DFT results

As measured, CoSi2 (Fm-3m) has a volume of 12.87 Å³/atom (diffraction).
Task: estimate the GGA-PBE result for fluorite-type CoSi2 (Fm-3m).
Answer: volume 12.8 Å³ per atom

Task: estimate the GGA-PBE result for GaInPAs (Pmn21, No. 31).
Answer: lattice constant a 4.140 Å, lattice constant b 8.269 Å, lattice constant c 5.847 Å, density 4.819 g/cm³, mean distance to the nearest neighbour 2.456 Å and shortest distance between two atoms 2.383 Å

Task: estimate the GGA-PBE result for NbHf5CN5 (P3m1, No. 156).
Answer: density of states within about 0.4 eV of the Fermi level 0.299 states/eV per atom

Task: estimate the WC result for the (010) surface of Cd2HgSTe2 (Imm2) (6.7 Å film) (remark: doubtful: it includes the strain energy of another functional's geometry).
Answer: surface energy 0.25 J/m²

Task: estimate the LDA result for Nb3Ti2N5 (P-6m2, No. 187).
Answer: lattice constant a 2.897 Å and lattice constant c 13.82 Å

Task: estimate the r²SCAN result for an antimony dopant on a silicon site (Sb_Si) (site 1 of 2) in Ge3Si2C (P3m1, No. 156) (1 in 8).
Answer: density of states within about 0.4 eV of the Fermi level 0.138 states/eV per atom

Q: What does PET-OMAD-S (machine-learned potential) give for W2MoSi6 (C222)?
A: The volume is 13.3 Å³ per atom.

Q: What does PBE+D3 give for a 2D sheet of SnGeSe4 (C2/m, No. 12) (1 layer)?
A: The computed smallest direct gap is 0.475 eV.

Task: estimate the PW91 result for the (010) AlGaS3 surface (Cc, No. 9) (6.4 Å film) (remark: doubtful: it includes the strain energy of another functional's geometry).
Answer: surface energy 0.41 J/m²

Q: What does GGA-PBE give for MoWS4 (Pmma, No. 51) (remark: doubtful: it includes the strain energy of another functional's geometry)?
A: The formation energy is -0.84 eV per atom.

Q: What does GGA-PBEsol give for the (100) surface of SnSi2 (I4/mmm) (8.3 Å film) (remark: doubtful)?
A: The density of states within about 0.2 eV of the Fermi level is 0.535 states/eV per atom.

Q: What does GGA-PBEsol give for the (10-10) MoBaS3 surface (P63/mmc, No. 194) (17.3 Å film)?
A: The work function is 3.70 eV.

Q: What does GGA-PBEsol give for the (001) pseudobrookite-type magnesium dititanate surface (10.0 Å film)?
A: The electron affinity is 3.88 eV.

Q: What does GGA-PBEsol give for Cl substituting for O (site 1 of 2) in SrCa2Cu3O6 (P2/m) (1 in 12)?
A: The density of states within about 0.4 eV of the Fermi level is 0.176 states/eV per atom.

Q: What does GGA-PBE give for the (100) CrB-type yttrium monosilicide surface (6.4 Å film)?
A: The density of states within about 0.2 eV of the Fermi level is 0.983 states/eV per atom.

Q: What does GGA-PBEsol give for a neutral vacancy on the selenium sublattice (V_Se) (7-fold site) in MnK6Se4 (P63mc, No. 186) (44-atom cell, from the pure elements)?
A: The formation energy is 4.00 eV.

Q: What does GGA-PBEsol give for a neutral vacancy on the tantalum sublattice (V_Ta) (6-fold site) in NbTa2N3 (P-6, No. 174) (36-atom cell, from the pure elements)?
A: The formation energy is 4.41 eV.

Experiment gives undoped BiI (C2/m) a band gap of 0.09 eV (ARPES).
Task: estimate the HSE06 result for a lead dopant on a bismuth site (Pb_Bi) (5-fold site) in beta-bismuth monoiodide (1 in 12).
Answer: computed widest gap near the Fermi level 0.502 eV, computed gap between filled and empty levels 0.086 eV, net spin moment of the cell 1 μB and largest spin moment on one atom 0.290 μB

In the lab, bulk SiO2 (quartz, P3121) shows a band gap of 9.0 eV (approximate).
Q: What does GGA-PBE give for the (100) α-cristobalite silica surface (10.1 Å film)?
A: The computed band gap is 2.37 eV.

Task: estimate the PBE+D3(BJ) result for neutral sulfur on the selenium site (S_Se) in PtSnS2Se2 (P2/m, No. 10) (24-atom cell).
Answer: computed widest gap near the Fermi level 0.392 eV and computed gap between filled and empty levels 0.392 eV

Q: What does MACE-MPA-0 (machine-learned potential) give for NbSSe (R3m, No. 160) (remark: doubtful: it includes the strain energy of another functional's geometry)?
A: The formation energy is -0.93 eV per atom.

Q: What does GGA-PBEsol give for a neutral vacancy on the oxygen sublattice (V_O) (site 2 of 2) in tungsten trioxide (P4/mmm, No. 123) (under -0.5% of biaxial strain in the (001) plane, 32-atom cell, W-rich) (remark: doubtful)?
A: The formation energy is 0.05 eV.

Q: What does GGA-PBEsol give for Ga5P4As (Cm)?
A: The longitudinal speed of sound in a polycrystal is 5.822 km/s, the transverse speed of sound in a polycrystal is 3.399 km/s and the elastic Debye temperature is 409.5 K.

Task: estimate the vdW-DF-cx result for Sn2Hf2Se7S (Cm, No. 8).
Answer: hole mass (harmonic mean over directions) 0.613 m_e

Q: What does GGA-PBEsol give for the neutral hydrogen interstitial (H_i) in Al2GaScN4 (Pm, No. 6) (under +3% of biaxial strain in the (010) plane ({11-20} on the underlying hexagonal axes), 32-atom cell)?
A: The largest shift of a host atom is 0.327 Å.

Task: estimate the GGA-PBEsol result for the (010) Pb2SnSiCGe3 surface (Amm2, No. 38) (8.3 Å film).
Answer: mean distance to the nearest neighbour 2.375 Å, distance between the film's outermost nuclei 9.033 Å and shortest distance between two atoms 2.222 Å

Task: estimate the PBE+D3 result for the (001) GeSiO4 surface (P21, No. 4) (21.4 Å film).
Answer: computed smallest direct gap 2.661 eV

Q: What does GGA-PBEsol give for neutral tin on the sulfur site (Sn_S) in Sn3S2Se (P-3m1, No. 164) (24-atom cell, from the pure elements) (remark: doubtful)?
A: The formation energy is 1.98 eV.

Task: estimate the r²SCAN+rVV10 result for the (111) surface of Cr (Im-3m) (4.9 Å film).
Answer: density of states within about 0.2 eV of the Fermi level 1.189 states/eV per atom

Task: estimate the MACE-MPA-0 (machine-learned potential) result for Ga3AlIn4P8 (P3m1, No. 156).
Answer: transverse speed of sound in a polycrystal 2.890 km/s and elastic Debye temperature 334.3 K

Measurements on Al2O3 (α, R-3c) find a formation enthalpy of -1675 kJ/mol, or -3.472 eV/atom (298 K).
Task: estimate the PBE+D3 result for theta-alumina (C2/m, No. 12) (remark: doubtful: it includes the strain energy of another functional's geometry).
Answer: formation energy -3.05 eV per atom

Task: estimate the r²SCAN result for the (001) surface of PtPdTe4 (P21/c) (6.6 Å film).
Answer: electron affinity 4.66 eV